Simulation summary

| Crystal | Space group | System | Method | Cell volume per atom [A^3/atom] | measured |
|---|---|---|---|---|---|
| body-centered cubic W | - | biaxial ε∥ = -3%, (001) plane | GFN1-xTB (tight binding) | 16.6 | unstrained W (Im-3m): volume 15.85 Å³/atom (298 K, diffraction) |
| rock-salt ZrC | Fm-3m | at 6 GPa | GGA-PBEsol | 12.4 | ZrC (Fm-3m) at ambient pressure: volume 12.98 Å³/atom (298 K, diffraction) |
| Ir2CuAl | P4/mmm | - | PET-OMAD-S (machine-learned potential) | 13.0 | - |
| InBPSb | R3m | +3% biaxial strain in the (0001) plane | vdW-DF-C09 | 23.2 | - |